Computed values

GeBi₂S₂Te₂ (space group R3m)
functional: optB88-vdW
frequency of the lowest Γ-point optical mode (negative values denote imaginary frequencies): 31.21 cm⁻¹

MgAg₂SnSSe₃ (space group Cm)
functional: r2SCAN
hole effective mass (harmonic mean over directions): 0.302 m_0

KYSe₂ (space group C2/m)
functional: r2SCAN
Γ-point frequency of the computational cell's topmost phonon branch: 221.1 cm⁻¹

wurtzite beryllia
functional: r²SCANh
calculated Eg^dir: 9.443 eV
experiment: band gap = 10.6 eV (wurtzite)

Fr₄AgAu₃S₄ (space group C2/m)
functional: PBEsol
formation energy from the elements: -0.7 eV/atom

NaGeAs (space group P3m1)
functional: r2SCAN
hole effective mass (harmonic mean over directions): 0.387 m_0

ordered LiAlSe₁.₅Te₀.₅ (space group C2)
functional: r2SCAN
electron effective mass m*: 0.37 m_0

GaSiCN (space group P3m1)
functional: DD-RSH-CAM
calculated Eg: 4.4 eV

Cu₂ZnGeS₃Te (space group Cm), strained +4.5% in shear between [001] and [010]
functional: r2SCAN
calculated Eg: 0.4 eV

Mg2Hg2TeSe3 (space group Fmm2)
functional: PBEsol
longitudinal wave velocity of the polycrystalline aggregate: 3.322 km/s
transverse elastic wave velocity in the polycrystal: 1.539 km/s
Debye temperature from elastic wave velocities: 168.0 K

LaRhF₆ (space group R3̄)
functional: HSE06
calculated Eg: 4.5 eV

Y₃ScC₂S₂ (space group P3m1)
functional: PBEsol
electronic density of states near the Fermi level (within about 0.2 eV): 0.064 states/eV per atom
GH: 79.15 GPa
isotropic Young's modulus in the Voigt–Reuss–Hill (VRH) scheme: 193.7 GPa
elastic constant C11: 216.2 GPa
elastic constant C12: 68.56 GPa
elastic constant C13: 59.11 GPa

cubic BAs (space group F-43m), +3.6% shear strain between [110] and [001]
functional: M05-2X
calculated Eg: 3.7 eV
experiment: unstrained BAs (cubic (zinc blende), F-43m): band gap = 1.82 eV (single crystal, 300 K, UV-visible absorption)

TiMo₃ (space group Fm3̄m)
functional: OFR2
atomic volume: 15 Å3/atom

CuAg (space group P6/mmm)
functional: SOGGA
electronic density of states near the Fermi level (within about 0.2 eV): 0.316 states/eV per atom
GH: 34.93 GPa
isotropic Young's modulus in the Voigt–Reuss–Hill (VRH) scheme: 94.85 GPa
elastic constant C11: 175.8 GPa
elastic constant C12: 101.3 GPa
elastic constant C13: 67.11 GPa

SrScPt₂Ga₂ (space group P3̄m1)
functional: optB88-vdW
calculated Eg: 0.0 eV

AgAuSn (space group R3̄m)
functional: BEEF-vdW
remark: doubtful: it includes the strain energy of another functional's geometry
formation energy from the elements: 0.0 eV/atom

ordered Mg₀.₅Cd₀.₅Sc (space group P4/mmm)
functional: HSE06
elastic constant C13: 58.73 GPa
elastic constant C33: 72.47 GPa
elastic constant C44: 68.75 GPa
polycrystalline Poisson's ratio ν (Hill average): 0.289
longitudinal wave velocity of the polycrystalline aggregate: 4.897 km/s
transverse elastic wave velocity in the polycrystal: 2.666 km/s

2H-YCuO2 (space group P63/mmc), -1% biaxial strain in the (0001) plane
functional: PBEsol
elastic strain energy: 1.868 meV/atom
average in-plane stress (σxx + σyy)/2 (tensile > 0): -2.011 GPa

BaIr₂O₆ (space group P3̄1m)
functional: LDA
electronic density of states near the Fermi level (within about 0.4 eV): 0.618 states/eV per atom
GH: 33.11 GPa
isotropic Young's modulus in the Voigt–Reuss–Hill (VRH) scheme: 89.70 GPa
elastic constant C11: 218.5 GPa
elastic constant C12: 157.1 GPa
elastic constant C13: 62.45 GPa

ordered Ta₀.₆Nb₀.₄N (space group P6̄m2)
functional: OFR2
remark: doubtful: it includes the strain energy of another functional's geometry
formation energy from the elements: -1.4 eV/atom

YSbS₄ (space group P2/m)
functional: HSE06+D3(BJ)
atomic volume: 23 Å3/atom

KTlS (space group P3m1)
functional: N12
atomic volume: 32 Å3/atom

Al4BAs5 (space group R3m)
functional: HSE06
electron effective mass m*: 0.14 m_0